Simulation summary

La4N2Te3 [Pnnm, no. 58] | GGA-PBE | formation energy per atom -1.58 eV atom⁻¹
Pt3CuAl4 [R3, no. 146] | MACE-MPA-0 (machine-learned potential) | formation energy per atom -0.87 eV atom⁻¹
GeSc2Te4 [I-4m2, no. 119] | GGA-PBE | formation energy per atom -0.81 eV atom⁻¹
Y2CN [R-3m, no. 166] | GGA-PBE | formation energy per atom -0.83 eV atom⁻¹
Sn2SeO3 [R-3m, no. 166] | LDA (remark: doubtful: it includes the strain energy of another functional's geometry) | formation energy per atom -1.41 eV atom⁻¹
TaGaP [P-62m, no. 189] | MACE-MPA-0 (machine-learned potential) | formation energy per atom -0.31 eV atom⁻¹
Pb4SnS5 [Immm, no. 71] | PET-OMAD-S (machine-learned potential) | formation energy per atom -0.53 eV atom⁻¹
ordered In0.75Ga0.25P [P-43m, no. 215] | PET-OMat-S (machine-learned potential) | formation energy per atom -0.27 eV atom⁻¹
NbW2ReSe8 [Pmm2] | rev-vdW-DF2 | formation energy per atom -0.62 eV atom⁻¹
SiGe2N4 [P2_1/m, no. 11] | MACE-MPA-0 (machine-learned potential) | formation energy per atom -0.46 eV atom⁻¹
WC-type HfS [P-6m2, no. 187] | revPBE | formation energy per atom -1.40 eV atom⁻¹
AgNaSe [Pnma, no. 62] | PET-OMat-S (machine-learned potential) | formation energy per atom -0.63 eV atom⁻¹
rhombohedral LaFeO3 | PBE+U | formation energy per atom -2.86 eV atom⁻¹; vs experiment: LaFeO3 (Pnma): formation enthalpy = -1374 kJ/mol (298 K)
SrMgTi2O6 [P4mm, no. 99] | GGA-PBE (remark: doubtful: it includes the strain energy of another functional's geometry) | formation energy per atom -2.91 eV atom⁻¹
ordered MoS1.75Se0.25 [P3m1, no. 156] | LDA (remark: doubtful: it includes the strain energy of another functional's geometry) | formation energy per atom -1.12 eV atom⁻¹
YGa3 [Pm-3m, no. 221] | GGA-PBEsol | formation energy per atom -0.58 eV atom⁻¹